Simulation summary

Within hybrid DFT (HSE06), the (010) facet of Ca5ZnO6 (C2/m, no. 12) (t_film = 5.0 Å) is found to have a calculated electronic band gap of 2.18 eV.
Within DFT (PBEsol), Al_{Ge} (site 2 of 2) in Ge2ZrTiO6 (R3m, no. 160) (sublattice concentration 1/6) is found to have a net spin magnetization integrated over the cell of 1 Bohr magnetons and a largest on-site spin moment of 0.103 Bohr magnetons.
The (010) facet of Ca2Pd2Ga (C2/c, no. 15) (t_film = 8.5 Å) was studied in hybrid DFT (HSE06) (remark: doubtful: it includes the strain energy of another functional's geometry), where its specific surface energy equals 1.01 J/m².
Within N12, Rh5Sn (Cmmm) (remark: doubtful: it includes the strain energy of another functional's geometry) is found to have an E_form of -0.22 eV/atom.
Within hybrid DFT (HSE06), As_{C} in Ge5Si2C (Cmm2, no. 35) (sublattice concentration 1/4) (remark: doubtful: it includes the strain energy of another functional's geometry) is found to have a substitution energy E_sub of -2.01 eV.
Within CAM-B3LYP, CsBr2 (C2/m, no. 12) is found to have a K_0 of 8 GPa.
Within rev-vdW-DF2, Ti3Ni (Pm-3n, no. 223) is found to have an average DOS within approximately ±0.4 eV of the Fermi level of 1.360 states/eV per atom.
ZrFePd4 (F-43m, no. 216) was studied in PET-OMat-S (machine-learned potential), where its E_form equals -0.21 eV/atom.
Within DFT-LDA, the (100) facet of Ta2Pt (I4/mcm, no. 140) (t_film = 12.7 Å) (remark: doubtful: it includes the strain energy of another functional's geometry) is found to have a specific surface energy of 3.05 J/m².
Hg_{Ga} (site 2 of 4) in Ga4Al4TeSe7 (P3m1, no. 156) (sublattice concentration 1/16) was studied in TM (remark: doubtful: it includes the strain energy of another functional's geometry), where its substitution energy E_sub equals 1.43 eV.
Within DFT (PBEsol), the (11-20) facet of Ir2InO6 (P-31m, no. 162) (t_film = 5.1 Å) is found to have a net magnetization of 0.11 Bohr magnetons per atom.
Sb_{Pb} (site 2 of 2) in RbNaPb2As2 (P3m1, no. 156) (sublattice concentration 1/8) was studied in PET-OMAD-S (machine-learned potential), where its substitution energy E_sub equals 0.22 eV.
Within MS-PBEl, Sb_{P} in LiBaPO4 (Cc, no. 9) (sublattice concentration 1/6) is found to have a calculated width of the largest electronic gap close to E_F of 3.889 eV and a calculated HOMO-LUMO energy gap ΔE_HL of 3.889 eV.
Within DFT (r2SCAN), the (001) facet of Tl2RuCl2Br4 (C2/m, no. 12) (t_film = 17.5 Å) is found to have a net magnetization of 0.22 Bohr magnetons per atom.
Te_{Si}[0] in Y4SiPTe2 (P2/m, no. 10) (32-atom cell, chemical potentials of the pure elements) was studied in hybrid DFT (HSE06) (remark: doubtful: it includes the strain energy of another functional's geometry), where its formation enthalpy equals -1.07 eV.
A 2D slab of Sb2SeTe2 (C2/m, no. 12) (1 ML) was studied in r²SCAN+D3(BJ), where its E_form equals -0.12 eV/atom.
MoIr5Al4 (P4/mmm, no. 123) was studied in PET-MAD-S 1.6 (machine-learned potential) (remark: without LO-TO splitting), where its highest-frequency Γ mode without LO–TO splitting equals 438 cm⁻¹.
The (100) surface of IrPt3 (P4/nmm) (5.5 Å film) was studied in DFT (r2SCAN), where its calculated electronic band gap equals 0.00 eV.
Within PET-OMAD-S (machine-learned potential), LaCu2P2 (P-3m1, no. 164) is found to have an elastic stiffness constant C44 of 24.17 GPa, a ν_VRH of 0.347, an aggregate compressional wave velocity V_P of 4.833 km s⁻¹, a transverse acoustic velocity v_T in polycrystalline form of 2.341 km s⁻¹ and a Debye temperature from elastic constants of 300.9 K.
Within DFT (r2SCAN), the (100) facet of LaRhPdSi2 (I-4m2, no. 119) (t_film = 4.1 Å) is found to have an average DOS within approximately ±0.2 eV of the Fermi level of 0.852 states/eV per atom.
Within DFT (PBEsol), Rb2OsO4 (I-42m, no. 121) is found to have an ε(0) of 4.9.
Y_{La} (next to 4 Ag and 8 Si) in La2AgSi3 (Fmmm, no. 69) (sublattice concentration 1/8) was studied in DFT (PBEsol), where its substitution energy E_sub equals 0.16 eV.
Within MGGAC, Cu substituting for Ni in ScPd2Ni (P4/mmm) (25% Cu) is found to have an average DOS within approximately ±0.4 eV of the Fermi level of 0.526 states/eV per atom, an electron spin polarization in an energy window around E_F of -39.85 %, a net spin magnetization integrated over the cell of 0.772 Bohr magnetons and a largest on-site spin moment of 0.364 Bohr magnetons.
Within HSE12s, the (11-20) facet of Rb2KAs (P63/mmc, no. 194) (t_film = 14.6 Å) (remark: doubtful: it includes the strain energy of another functional's geometry) is found to have a specific surface energy of 0.26 J/m².
Within r²SCAN+D3(BJ)-ATM, Ta8W (I4/mmm, no. 139) is found to have an average DOS within approximately ±0.4 eV of the Fermi level of 1.151 states/eV per atom.
Within sX-LDA, the (100) facet of MgCd2O3 (Cmc21, no. 36) (t_film = 15.8 Å) is found to have an E_vac − E_CBM of 4.58 eV.
GaBAl3N5 (Cm, no. 8) was studied in MS-B86bl (remark: doubtful), where its directionally averaged hole effective mass (harmonic mean) equals 0.825 m_e.
V_{Au}[0] (site 1 of 7) in Au14CuGe (Amm2, no. 38) (supercell of 32 atoms) was studied in hybrid DFT (HSE06), where its average DOS within approximately ±0.4 eV of the Fermi level equals 0.282 states/eV per atom.
A 2D slab of PtInF6 (C2/m, no. 12) (2-layer-thick film) was studied in r²SCAN+D3(BJ), where its cleaving energy equals 0.27 J/m².
Within DFT (r2SCAN), MgLaRu (P-62m, no. 189) is found to have a V/N of 22.0 Å3/atom.
In experiments on LaNbO4 (C2/c), the optical gap is 4.35 eV (from a fit that allows for excitons, at an unstated temperature, by diffuse reflectance, on a powder). Within B3PW91, Ru_{Nb} in m-LaNbO4 (12.5% Ru doping) (remark: doubtful) is found to have a calculated width of the largest electronic gap close to E_F of 2.333 eV.
Within r²SCAN+SOC, Sn_{Si} in Ni6SiSb (P4/mmm, no. 123) (sublattice concentration 1/4) is found to have an average DOS within approximately ±0.4 eV of the Fermi level of 0.633 states/eV per atom.